First-principles data

compound; space group; system; method; mean atomic volume [Å3/atom]; experiment
ErSi2; P6/mmm; -2% uniaxial strain along [0001]; MACE-MPA-0 (machine-learned potential); 18.6; -
Sr2ScNbO6; Amm2; -3% biaxial strain in the (010) plane; WC; 12.8; -
SnSi4C5; I-4m2; +0.75% biaxial strain in the (100) plane; GFN1-xTB (tight binding); 11.8; -
Nb2Se5; I4/mmm, No. 139; -; PBE; 40.3; -
titanium orthosilicate (TiSiO4); P2, No. 3; (001) in-plane biaxial strain of +2.4%; rigid-ion Morse (force field); 16.3; -
GeSi4; R3m; -1.5% biaxial strain in the (0001) plane; PET-MAD-S 1.6 (machine-learned potential); 20.2; -
FePtNi6; Pmm2; -1% biaxial strain in the (001) plane; MACE-MPA-0 (machine-learned potential); 11.6; -
CoPt2NiSi4; Pm, No. 6; -; MACE-MPA-0 (machine-learned potential); 13.6; -
YScSi2O7; C2; C2 order with 100% unlike pairs; PBEsol; 12.1; -
Ba3GeSe4; Pm-3m, No. 221; -; revPBE; 35.5; -
ZrTaC2; R-3m, No. 166; +1.2% uniaxial strain parallel to [0001]; rev-vdW-DF2; 11.9; -
VWO5; I4mm, No. 107; -; r²SCAN; 16.4; -
MgCd2SnO4; Amm2; +1% uniaxial strain along [010]; r²SCAN+D3(BJ); 14.9; -
layered LiTiO2; R-3m; -; PBEsol; 8.9; -
39R-SiC; R3m; -; GFN1-xTB (tight binding); 11.3; SiC (P3m1): volume = 10.35 Å³/atom (diffraction)
NbMoN2Br2; P-6m2, No. 187; -; PBE+D3(BJ); 15.5; -